a learned potential, Reuss's bound at 300 K, on a structure that the potential relaxed and DFT didn't gives orthorhombic MgTi2O5 in No. 63 a bulk modulus in the Reuss approximation at 300 K computed with a machine-learned force field of 172.8 GPa. Experiment gives it a bulk modulus of 158 GPa (karrooite, pseudobrookite type, disordered cations, isothermal, K' fixed at 4, high-pressure X-ray diffraction).

HSE gives rhombohedral Ba2BiNbO6 in No. 148 a computed energy band gap of 3.11 eV. Experiment gives Ba2BiNbO6 (double perovskite, R-3) a band gap of 2.8 eV (film, 300 K, UV-vis-NIR absorption).

r2SCAN+rVV10 gives Mg2SnS4 in Pnma a heat of formation of -1.18 eV per atom.

r²SCAN gives tetragonal Be2SnGeSb4 in No. 82 a K0 of 55 GPa.

r2SCAN0 predicts that Mg2GeO4 in Fd-3m has a total magnetic moment per atom of 0.00 μ_B/atom.

r2SCAN+rVV10 predicts that orthorhombic Na3AgO2 in No. 72 has a heat of formation of -1.18 eV per atom.

r²SCAN gives rhombohedral Ga3AlO6 in No. 148 an a-axis lattice thermal conductivity at 300 K (r2SCAN, phonon BTE) of 11.49 W/(m K), a lattice thermal conductivity along the b axis at 300 K (BTE, r2SCAN) of 11.49 W/(m K), a phonon thermal conductivity along the c axis at 300 K from r2SCAN Boltzmann transport calculations of 14.32 W/(m K), a mean free path above which phonons carry half of the heat at 300 K (Boltzmann transport, r²SCAN) of 83.2 nm, a direction-averaged phonon thermal conductivity of the isotopically pure crystal at 300 K from the Boltzmann transport equation with r2SCAN of 12.51 W/(m K) and a four-phonon scattering rate of heat-carrying phonons normalized to their total rate at 300 K (Boltzmann equation, r2SCAN functional) of 5.0 %.

r²SCAN gives SrNb4O10 in P1 a total magnetic moment per atom of 0.00 μ_B/atom.

r²SCAN gives RbCa2Nb3O10 in P4/mmm a K0 of 100 GPa.

r²SCAN predicts that tetragonal Ca3YPd4 in No. 123 has a heat of formation of -0.74 eV per atom.

r2SCAN, with independent particles gives beta-Sn an imaginary part of the film's refractive index at 193 nm of 2.14 and a refractive index n of the film at 193 nm of 0.40.

PBE0 gives orthorhombic Ba2Ga6O11 in No. 58 a heat of formation of -2.25 eV per atom.

r²SCAN gives CaNiF6 in R-3 a K0 of 28 GPa.

r²SCAN gives rhombohedral BiFeO3 in R3c a maximum local magnetic moment of 3.75 μ_B, a μ_0M_s of 0.00 T and a ferromagnetic stabilization energy relative to the lowest competing magnetic order of -280 meV per magnetic atom. As measured, it has an ordered moment of 3.8 μB (for Fe, approximate). As measured, BiFeO3 (R3c) has a saturation magnetisation of 0.01488 T (film, 298 K, weak ferromagnetism, maximum field 2387 kA/m).

Boltzmann equation in r2SCAN, with Ti's mass set to 148.6 predicts that orthorhombic HfTiO4 in No. 18 (temperature: 300, mass of: Ti, mass: 148.6) has a relative coherence contribution to the lattice thermal conductivity at 300 K (BTE, r2SCAN, one element's mass changed) of 9.27 %, a relative weight of four-phonon processes in the scattering of heat-conducting phonons at 300 K after changing the mass of one atomic species (r2SCAN Boltzmann transport) of 10.0 %, a κ-weighted median phonon MFP at 300 K with mass substitution on one element (Boltzmann transport, r2SCAN meta-GGA) of 21.9 nm, a lattice thermal conductivity along the a axis at 300 K from the Boltzmann transport equation in r2SCAN with the atomic mass of one element changed of 5.22 W/(m K), a phonon thermal conductivity along the b axis at T = 300 K from r²SCAN Boltzmann transport calculations with the mass of one atomic species modified of 5.56 W/(m K) and a κph ∥ c (300 K, phonon BTE, DFT-r2SCAN, modified mass for one element) of 3.64 W/(m K).

r2SCAN+U gives triclinic PbCu3Mg3Cd2V6O24 in No. 1 a K0 of 97 GPa.